DFT results

SiO₂ (space group Pna2₁) / MACE-MPA-0+D3(BJ) (machine-learned potential) / V/N 14.5 Å^3/atom [measured: SiO2 (P3121): volume = 12.62 Å³/atom (diffraction)]
2H-WTe₂, 2D form, thickness of 3 layers / RPBE / calculated E_gap 0.95 eV [measured: WTe2 (1T' monolayer, Pmn21): band gap = 0.06 eV (monolayer, film, doped, ARPES)]